First-principles data

According to hybrid DFT (HSE06), Ti2RhZn (space group No. 225) (remark: without LO-TO splitting) has a highest-frequency Γ mode without LO–TO splitting of 235 1/cm. At the DFT (PBEsol) level, SnSi6C (space group Pm) (-2.25% biaxial strain in the (100) plane) (remark: without LO-TO splitting) shows a highest-frequency Γ mode without LO–TO splitting of 751 1/cm. According to DFT (r2SCAN), SrCu2O2 (space group No. 141) (-1% uniaxial strain along [001]) (remark: without LO-TO splitting) has a highest-frequency Γ mode without LO–TO splitting of 617 1/cm. According to DFT (r2SCAN), AlNbO4 (space group I-4m2) (started as Imm2) (remark: without LO-TO splitting) has a highest-frequency Γ mode without LO–TO splitting of 707 1/cm. At the DFT (r2SCAN) level, Ag2CuSiSSe3 (space group No. 8) (on the lattice of Ag2CdSiSSe3) (remark: without LO-TO splitting) shows a highest-frequency Γ mode without LO–TO splitting of 424 1/cm. At the HSE06+D3(BJ) level, InGa3Te2Se2 (space group R3m) (-1% biaxial strain in the (0001) plane) (remark: without LO-TO splitting) shows a highest-frequency Γ mode without LO–TO splitting of 304 1/cm. At the PET-MAD-S 1.6 (machine-learned potential) level, In2Ga3AlP6 (space group No. 156) (remark: without LO-TO splitting) shows a highest-frequency Γ mode without LO–TO splitting of 452 1/cm. At the HISS level, BaPtAu4 (space group No. 65) (at 2 GPa) (remark: without LO-TO splitting) shows a highest-frequency Γ mode without LO–TO splitting of 177 1/cm. At the DFT (r2SCAN) level, Lu2B3C (space group No. 44) (remark: without LO-TO splitting) shows a highest-frequency Γ mode without LO–TO splitting of 842 1/cm. At the PET-OMat-S (machine-learned potential) level, Cu2CdSiS2Te2 (space group C2) (+1% uniaxial strain along [001]) (remark: without LO-TO splitting) shows a highest-frequency Γ mode without LO–TO splitting of 439 1/cm. At the HSE12 level, WPt2 (space group No. 71) (+2% biaxial strain in the (001) plane) (remark: without LO-TO splitting) shows a highest-frequency Γ mode without LO–TO splitting of 197 1/cm. At the DFT (r2SCAN) level, Nb8Ni3Ru (space group No. 12) (-3% biaxial strain in the (001) plane, other dimensions held) (remark: without LO-TO splitting) shows a highest-frequency Γ mode without LO–TO splitting of 286 1/cm. At the DFT (r2SCAN) level, PdO2F (space group No. 20) (on the lattice of NiO2F) (remark: without LO-TO splitting) shows a highest-frequency Γ mode without LO–TO splitting of 1059 1/cm. At the SevenNet-0 (machine-learned potential) level, ordered Sr0.5Ca0.5PbO3 (space group No. 26) (remark: without LO-TO splitting) shows a highest-frequency Γ mode without LO–TO splitting of 554 1/cm. According to MACE-MPA-0 (machine-learned potential), CuZrP2 (space group No. 129) (remark: without LO-TO splitting) has a highest-frequency Γ mode without LO–TO splitting of 287 1/cm. According to hybrid DFT (HSE06), SrCa2F6 (space group No. 162) (-0.8% biaxial strain in the (0001) plane) (remark: without LO-TO splitting) has a highest-frequency Γ mode without LO–TO splitting of 389 1/cm. At the MACE-MPA-0 (machine-learned potential) level, Ta2NbWMo2 (space group No. 65) (remark: without LO-TO splitting) shows a highest-frequency Γ mode without LO–TO splitting of 223 1/cm. According to DFT (PBEsol), CaLaSi2 (space group Pmc21) (remark: without LO-TO splitting) has a highest-frequency Γ mode without LO–TO splitting of 346 1/cm. According to DFT (r2SCAN), HfTeH2 (space group No. 160) (remark: without LO-TO splitting) has a highest-frequency Γ mode without LO–TO splitting of 1275 1/cm. At the PET-MAD-S 1.6 (machine-learned potential) level, Ca4Mg2BiAsSb2 (space group No. 6) (remark: without LO-TO splitting) shows a highest-frequency Γ mode without LO–TO splitting of 299 1/cm. As measured, SrCuO2 (Cmcm) has a highest zone-centre phonon of 580 cm⁻¹ (single crystal, polarized far-infrared reflectivity fit). At the DFT (r2SCAN) level, SrCuO2 (space group No. 63) (remark: without LO-TO splitting) shows a highest-frequency Γ mode without LO–TO splitting of 578 1/cm. At the DFT (PBEsol) level, Mg2Y6Ga3Si (space group No. 107) (-2.4% biaxial strain in the (001) plane, other dimensions held) (remark: without LO-TO splitting) shows a highest-frequency Γ mode without LO–TO splitting of 256 1/cm. According to PET-MAD-S 1.6+D3(BJ) (machine-learned potential), CsRb2LuI6 (space group R3) (remark: without LO-TO splitting) has a highest-frequency Γ mode without LO–TO splitting of 121 1/cm. At the DFT (r2SCAN) level, Sn2Cd3S2Te3 (space group No. 166) (remark: doubtful: the cell's symmetry or starting geometry may have kept it from a lower structure; without LO-TO splitting) shows a highest-frequency Γ mode without LO–TO splitting of 205 1/cm. At the DFT (PBEsol) level, CaTl2I4 (space group No. 12) (remark: without LO-TO splitting) shows a highest-frequency Γ mode without LO–TO splitting of 179 1/cm. At the optPBE-vdW level, WMoSe4 (space group Cm) (at 4 GPa) (remark: without LO-TO splitting) shows a highest-frequency Γ mode without LO–TO splitting of 330 1/cm. According to DFT (PBEsol), BaCaOS (space group No. 186) (remark: without LO-TO splitting) has a highest-frequency Γ mode without LO–TO splitting of 541 1/cm. At the DFT (PBEsol) level, Al6PAs2Sb3 (space group No. 156) (-0.75% biaxial strain in the (0001) plane) (remark: without LO-TO splitting) shows a highest-frequency Γ mode without LO–TO splitting of 418 1/cm. According to r2SCAN+D3(BJ), ordered In0.5Ga0.5S0.75Se0.25 (space group No. 8) (+3% biaxial strain in the (100) plane) (remark: without LO-TO splitting) has a highest-frequency Γ mode without LO–TO splitting of 322 1/cm. In the lab, ScN (Fm-3m) shows a highest zone-centre phonon of 340.7 cm⁻¹ (film, spectroscopic ellipsometry). According to PET-OMat-S (machine-learned potential), rock-salt ScN (-1.5% biaxial strain in the (110) plane) (remark: without LO-TO splitting) has a highest-frequency Γ mode without LO–TO splitting of 328 1/cm. According to DFT (r2SCAN), Mo2N (space group No. 166) (at 2 GPa) (remark: without LO-TO splitting) has a highest-frequency Γ mode without LO–TO splitting of 632 1/cm. According to BEEF-vdW, Y2CBr2 (space group No. 166) (+3.6% shear strain between [11-20] and [0001]) (remark: without LO-TO splitting) has a highest-frequency Γ mode without LO–TO splitting of 492 1/cm.